Calculated properties

- Pb2Sn2Se2TeS (Cm), +1.6% uniaxial strain along [010]: r2SCAN0 calculated band gap 1.34 eV
- Al2MoW3C2 (P3m1): GGA-PBEsol volume 13.0 Å³ per atom
- CdIn4P4Se (R3m): r²SCAN formation energy per atom -0.44 eV atom⁻¹
- TaB2 (tantalum diboride) (I4_1/amd): MACE-MPA-0 (machine-learned potential) formation energy per atom -0.71 eV atom⁻¹ [experiment: TaB2 (hexagonal, P6/mmm): formation enthalpy = -209.2 kJ/mol (298 K)]
- Pb4S2SeTe (P4mm), +1.5% uniaxial strain along [100]: GGA-PBEsol volume 28.7 Å³ per atom
- AlZnSrBa (R3m): GGA-PBEsol compression modulus 17 GPa
- Hf2Ba3O7 (I4/mmm), -1.5% biaxial strain in the (100) plane: GGA-PBEsol energy difference ΔE with respect to the unstrained lattice 6.817 meV atom⁻¹, half-trace of the in-plane stress tensor (compression negative) -4.838 GPa
- MgGeN2 (magnesium germanium nitride) (R3m), +2% biaxial strain in the (10-10) plane: HSE calculated band gap 1.26 eV [experiment: MgGeN2 (Pna21): band gap = 4.28 eV (film, optical transmittance)]